Cs2RbHf3Ge3SbO16 [Pc] / r2SCANh / calculated smallest direct gap 5.21 eV / density ρ 4.53 g cm⁻³ / energy relative to the most stable decomposition products 22 meV/atom
Pd3K2Te4 [P4/nmm] / hybrid DFT (HSE06) / calculated smallest direct gap 1.15 eV / calculated Eg^SOC 0.83 eV / density ρ 4.70 g cm⁻³ / energy relative to the most stable decomposition products 112 meV/atom
Tl2Ta3O9TeF3 [P213] / hybrid DFT (HSE06) / calculated smallest direct gap 5.56 eV
CaIn2O4 (calcium indium oxide) [Fd-3m] / hybrid DFT (HSE06) / calculated smallest direct gap 3.56 eV [observed: CaIn2O4 (orthorhombic, Pnma): band gap 3.88 eV (powder, diffuse reflectance)]